Computed values

crystal & space group & method & remark & result & measured \\
\hline
Ag3PO4 & P-43n & r²SCAN & - & lattice constant a 6.018 Å & a = 6.004 Å (cubic, X-ray diffraction) \\
SrGa$_{2}$O$_{4}$ (strontium gallium oxide) & P2$_{1}$/c & revPBE & of the electrons alone, at long wavelengths & refractive index 1.83; birefringence 0.0459 & - \\
CeB$_{6}$ (cerium boride) & Pm$\bar{3}$m & optB88-vdW & - & longitudinal speed of sound 8.28 km/s; transverse speed of sound 5.03 km/s; Debye temperature 744 K & Debye temperature 520 K (diffraction, x-ray) \\
Tl$_{2}$O (thallium oxide) & R$\bar{3}$m & AM05 & - & lattice constant a 3.532 Å; lattice constant c 38.844 Å & a = 3.516, c = 37.84 Å (diffraction) \\